Calculated properties

[HSE06] NaBaAgSnTe4 (I-4): calculated bandgap = 1.21 eV
[r2SCAN] CdIn2TeSSe2 (P1): harmonic mean of the directional hole effective masses = 0.334 m_0, highest Γ-point phonon frequency of the simulation cell = 297.9 cm^-1, enthalpy of mixing ΔH_mix from the C2 end members CdIn2S2Se2 and CdIn2Te2Se2 = 3.752 meV per atom
[HSE06] RbCeS2 (R-3m): maximum site-projected spin moment = 0.983 Bohr magnetons
[MACE-MPA-0 (machine-learned potential)] BaSrNi2Si2 (P4mm): atomic volume = 25.1 Å3/atom
[r2SCAN-L] tungsten diboride (R-3m): atomic volume = 9.2 Å3/atom [experiment: WB2 (P6/mmm): volume = 8.03 Å³/atom (diffraction)]
[HSE06] Hf2ZnGa5 (Cmmm): atomic volume = 17.0 Å3/atom
[AM05] SrLaPt2Sb2 (P-3m1): atomic volume = 25.7 Å3/atom
[r2SCAN] ordered MgHf0.5Ti0.5O3 (R3), +0.75% uniaxial strain along [0001]: atomic volume = 10.8 Å3/atom
[HSE06] PbSWO6 (P3), on the lattice of BaSWO6 (remark: without LO-TO splitting): maximum zone-center phonon frequency (no LO-TO splitting) = 1023 cm^-1
[r2SCAN] ordered Cd0.2Zn0.8O (I-4m2): calculated bandgap = 0.72 eV
[r2SCAN] lithia (Fm-3m): atomic volume = 8.0 Å3/atom [experiment: volume = 8.23 Å³/atom (diffraction)]
[evGW@r2SCAN] Sn2PtS4Se2 (C2/m), -0.5% biaxial strain in the (100) plane: calculated bandgap = 1.56 eV
[PET-MAD-S 1.6 (machine-learned potential)] ordered Sc0.5Al0.5N (P4/mmm), +0.8% biaxial strain in the (001) plane (remark: without LO-TO splitting): maximum zone-center phonon frequency (no LO-TO splitting) = 654 cm^-1
[HSE06] Pt5SnP (P4/mmm) (remark: without LO-TO splitting): maximum zone-center phonon frequency (no LO-TO splitting) = 354 cm^-1
[r2SCAN] RbHgAlF6 (P312): static ε_r = 7.2
[PET-OMat-S (machine-learned potential)] W2Ru3PtNi2 (Fmmm): B_0 = 272 GPa